Computed values

In experiments on GeSb2Te4 (alloy, R-3m), the thermal conductivity is 1.4 W/(m K) (in the basal plane, 300 K, less the electrons' part, total conductivity less Wiedemann-Franz electronic part) and the thermal conductivity is 0.4 W/(m K) (along c, 300 K, less the electrons' part, total conductivity less Wiedemann-Franz electronic part). We ran r2SCAN+D4 on GeSb<sub>2</sub>Te<sub>4</sub> [R3m, #160] and found that its lattice thermal conductivity along a at 300 K by the Boltzmann equation in r2SCAN is 1.78 W/(m K), its lattice thermal conductivity along b at 300 K by the Boltzmann equation in r2SCAN is 1.78 W/(m K), its lattice thermal conductivity along c at 300 K by the Boltzmann equation in r2SCAN is 0.46 W/(m K), its share of the heat-carrying phonons' scattering that is by four-phonon collisions at 300 K by the Boltzmann equation in r2SCAN is 8.2 %, its free path beyond which half of the heat is carried at 300 K by the Boltzmann equation in r2SCAN is 10.2 nm and its mean lattice thermal conductivity with one isotope of each element at 300 K by the Boltzmann equation in r2SCAN is 1.35 W/(m K).
As measured, Cd0.8Zn0.2Te (alloy, F-43m) has an optical gap of 1.57 eV (300 K, transmission cut-on energy, optical transmission). When Cd<sub>4</sub>ZnTe<sub>5</sub> [R3m, #160] is calculated with HSE, the calculated band gap is 1.52 eV.